Q: What does PET-OMat-S (machine-learned potential) give for Si3P4 in P63/m (at 1 GPa)?
A: The V/N is 21.5 Å^3/atom.

Q: What does PBEsol give for manganese silicon nitride in Cm?
A: The net magnetic moment μ is 0.00 Bohr magnetons per atom.

Q: What does PBE+D3 give for ordered Al0.5In0.5CuO2 in P-3m1 ((0001) in-plane biaxial strain of -0.8%)?
A: The calculated minimum vertical band gap is 1.398 eV.

Q: What does PBE give for In2AuBi in F-43m?
A: The E_f is 0.03 eV per atom.

Task: estimate the LDA result for Bi2RuTiO6 in R3.
Answer: calculated band-gap energy 0.27 eV

Q: What does PBEsol give for the lithium niobium vanadium fluoride Li2NbVF6 in R3 (+2.25% [0001]/[11-20] shear strain) (remark: doubtful)?
A: The reciprocal of the direction-averaged inverse hole effective mass is 2.870 m0, the total energy per atom referenced to zero strain is 0.618 meV per atom and the shear stress is 0.888 GPa.

Q: What does r2SCAN give for a free-standing 2D crystal of titanium tin sulfide TiSnS4 (under an in-plane biaxial strain of +1.2%)?
A: The E_vac − E_CBM is 6.43 eV.

Q: What does PBE give for Er2MnGe3 in Fddd?
A: The unit-cell parameter a is 8.462 Å, the b-axis length is 14.72 Å and the c-axis length is 15.39 Å.

Q: What does LAK give for Zr5CuSn3 in P63/mcm (-3% uniaxial strain along [11-20])?
A: The density of states N(E) averaged over approximately EF ± 0.4 eV is 0.735 states/eV per atom, the total energy per atom referenced to zero strain is 11.48 meV per atom and the axial stress under uniaxial loading (tensile positive) is -5.680 GPa.

Task: estimate the PET-OMat-S (machine-learned potential) result for barium selenate in F-43m (2.5 GPa).
Answer: V/N 18.2 Å^3/atom
Experimentally, BaSeO4 (Pnma) at ambient pressure has a volume of 15.65 Å³/atom (diffraction).

Q: What does MACE-MPA-0 (machine-learned potential) give for intermetallic Li2NaPb in Fm-3m?
A: The Voigt–Reuss–Hill shear modulus is 19.70 GPa, the VRH Young's modulus is 48.10 GPa, the single-crystal elastic constant C11 is 47.03 GPa, the single-crystal elastic constant C12 is 19.59 GPa, the single-crystal elastic constant C44 is 25.10 GPa and the ν_VRH is 0.221.

Task: estimate the rVV10 result for the niobium tin telluride NbSnTe4 in P3m1 ((0001) in-plane biaxial strain of +0.75%).
Answer: calculated band-gap energy 0.00 eV

Q: What does rSCAN give for ordered Ge0.125Si0.875 in Amm2 ((100) in-plane biaxial strain of -0.5%) (remark: doubtful)?
A: The electron band mass is 0.32 m0.

Task: estimate the GFN1-xTB (tight binding) result for Al3 As1 P2 in P3m1.
Answer: K0 69 GPa

Q: What does r2SCAN give for hexagonal pentatantalum trisilicide?
A: The density of states N(E) averaged over approximately EF ± 0.4 eV is 0.572 states/eV per atom.

Task: estimate the PBE+D3(BJ) result for the hafnium platinum sulfide HfPtS4 in P2/m ((001) in-plane biaxial strain of -0.8%).
Answer: V/N 19.6 Å^3/atom

Task: estimate the PBE+D3(BJ) result for S2 Se6 Sn3 Ti1 in P3m1 (remark: doubtful: the gap is so narrow that the bands may be inverted).
Answer: electron band mass 0.75 m0

Q: What does LDA give for MgSiN2 in P-6m2 (on the lattice of MgGeN2)?
A: The calculated band-gap energy is 0.00 eV.
Experimentally, unstrained MgSiN2 (Pna21) has a band gap of 5.6 eV (X-ray emission and absorption).

Task: estimate the PBEsol result for intermetallic Hf4Ir7Co in C2/m.
Answer: calculated band-gap energy 0.00 eV

Q: What does revPBE give for the calcium titanium manganese oxide Ca2TiMnO6 in P4/mmm (4 GPa) (remark: not the ground state)?
A: The net magnetic moment μ is 0.30 Bohr magnetons per atom.

Task: estimate the PBE result for hcp Ru in P63/mmc (+3% biaxial strain in the (10-10) plane).
Answer: V/N 14.3 Å^3/atom
In the lab, unstrained Ru (P63/mmc) shows a volume of 13.57 Å³/atom (diffraction).

Task: estimate the PBEsol result for the calcium magnesium zinc arsenide CaMgZn4As4 in P2/m ((001) in-plane biaxial strain of -3.6%).
Answer: lowest ω_opt(Γ) (< 0 if imaginary) 69.10 cm^-1

Q: What does LAK give for a free-standing 2D crystal of ordered Mo0.5W0.5S2?
A: The E_vac − E_CBM is 4.19 eV.

Task: estimate the PBE result for the palladium germanide Pd2Ge in P6_3/mmc (same cell size and shape as Ni2Ge).
Answer: mean NN distance 2.401 Å and average Pd-site bond length (first coordination sphere) 2.597 Å